Simulation summary

Mg3Se2Te [P63mc]; r2SCAN meta-GGA; theoretical min. direct gap: 2.364 eV
MgZnO2 [R3m, #160]; GW (G0W0 from PBE); theoretical min. direct gap: 3.433 eV [expt.: MgZnO2 (alloy, P63mc): band gap 4.5 eV (film)]
Al2CO [P-6m2, #187]; PBE0@PBE; theoretical min. direct gap: 3.628 eV
Y2TaNbO8 [C2, #5], +3% uniaxial strain along [010]; HSE06@PBE; theoretical min. direct gap: 5.969 eV
Al4TeSe2S [P3m1, #156]; r2SCAN meta-GGA; theoretical min. direct gap: 1.896 eV
BaSrTi2O6 [Fm-3m, #225]; HSE06 hybrid DFT; theoretical min. direct gap: 3.121 eV [expt.: BaSrTi2O6 (alloy, Pm-3m): smallest direct gap 3.96 eV (film, optical transmittance)]
Ga3AlN4 [P3m1, #156], +3% biaxial strain in the (0001) plane, other dimensions held; PBE+D4; theoretical min. direct gap: 1.933 eV [expt.: Ga3AlN4 (alloy, P63mc): band gap 3.95 eV (film, 106 nm, 300 K, spectroscopic ellipsometry)]
Mg4Ga2O7 [P63/mmc, #194], at 16 GPa; PBE0@PBE; theoretical min. direct gap: 5.700 eV
HfS2, sheet, +2% uniaxial strain along a shortest lattice vector; HSEsol; theoretical min. direct gap: 2.781 eV
GeSi11 [Cm, #8], +2.4% biaxial strain in the (001) plane; optB88-vdW; theoretical min. direct gap: 0.840 eV
Cs2SnBr3I3 [R3m, #160]; r2SCAN meta-GGA; theoretical min. direct gap: 0.946 eV [expt.: Cs2SnBr3I3 (cubic, Fm-3m): band gap 1.43 eV]
cubic BaSnO3 [Pm-3m]; GLLB-SC; theoretical min. direct gap: 3.283 eV [expt.: smallest direct gap 3.5 eV (cubic perovskite, approximate)]